Simulation summary

Within r2SCAN+rVV10, Cs2Se (caesium selenide) (Fdd2) is found to have a nearest-neighbour bond length d(Cs–Se) of 3.51 Å.
Li2Ba3UO6 (C2/m) was studied in r2SCAN+U, where its largest magnetic moment from the spin density integrated over an atomic sphere equals 0.90 μ_B.
Within DFT-HSE06, rhombohedral perovskite caesium germanium iodide is found to have a computed minimum direct energy gap of 1.09 eV, a computed band-gap energy (incl. SOC) of 0.98 eV and a computed lowest direct bandgap including spin-orbit interaction of 0.98 eV. In the lab, it shows a band gap of 1.6 eV.
Within r2SCAN+rVV10 shifted to the HSE06 gap, ordered Ba0.5Sr1.5PBr (Cm) is found to have a long-wavelength refractive index of 2.27, a high-frequency dielectric constant ε_∞ of 5.16, a n(589 nm) of 2.58, a long-wavelength refractive-index anisotropy of 0.020, a birefringence Δn at 589 nm of 0.124 and an absorption threshold for vertical transitions at α = 1 μm⁻¹ of 2.22 eV.